Formula, Space group, System, Method, Volume [Å³ per atom], experiment
PuHgBi2, P4/mmm, -, r2SCAN, 27.9, -
Er4Ni3Ge, Pmm2, -, r2SCAN, 19.9, -
post-spinel V₂NaO₄, -, -, r2SCAN, 10.0, "V2NaO4 (C2/c): volume 11.58 Å³/atom (293 K, diffraction)"
Hf₇CeO₁₆, "P1, No. 1", -, r2SCAN, 11.5, -
BiYLa, "P4/nmm, No. 129", -, r2SCAN, 32.9, -
Mg₃N₂, "Ia3̄, No. 206", -, r2SCAN+rVV10, 12.2, -
Ti₂GeO₆, "P4₂/mnm, No. 136", without spin polarization, r2SCAN, 10.1, -
ZnCd₄Te₅, "R3m, No. 160", -, r2SCAN, 33.8, -
InHgCuTe₃, "Cm, No. 8", -, HSE06, 32.1, -
Rb3CuO2, P21/c, -, r2SCAN, 23.6, volume 23.79 Å³/atom (diffraction)
HoTlTe₄, "P4/nbm, No. 125", -, r2SCAN+rVV10, 32.6, -
Al₂TaHf₃C₂, "P3m1, No. 156", -, r2SCAN+rVV10, 15.8, -
CuSm₂RbSe₄, "Cmcm, No. 63", -, r2SCAN, 27.4, volume 27.01 Å³/atom (diffraction)
Sn₂AuCo, "P3̄m1, No. 164", -, r2SCAN+rVV10, 19.1, -
In₄Sc₈ZnO₁₈, "P3, No. 143", without spin polarization, r2SCAN, 12.2, -
SnBi₃₂Ca₁₅O₆₄, "Cm, No. 8", without spin polarization, r2SCAN+rVV10, 16.9, -
Gd₂Li₂Sb₂Se₉, "Pbam, No. 55", -, r2SCAN+rVV10, 25.3, -
W₈TaSn₇O₃₂, "P1, No. 1", -, r2SCAN, 13.4, -
NiGa₃N₂₀O₅₆, "P1, No. 1", -, r2SCAN+rVV10, 12.1, -
Be₄CdTe₅, "I4̄m2, No. 119", -, r2SCAN+rVV10, 24.6, -
In₃AsTe₃, "Cm, No. 8", -, r2SCAN+rVV10, 33.5, -
Hg2BeTe3, Imm2, -, r2SCAN+rVV10, 30.0, -
Bi2SiS4, R-3m, -, HSE06+D3, 22.4, -
MgSc6S8, P-1, -, r2SCAN, 18.7, -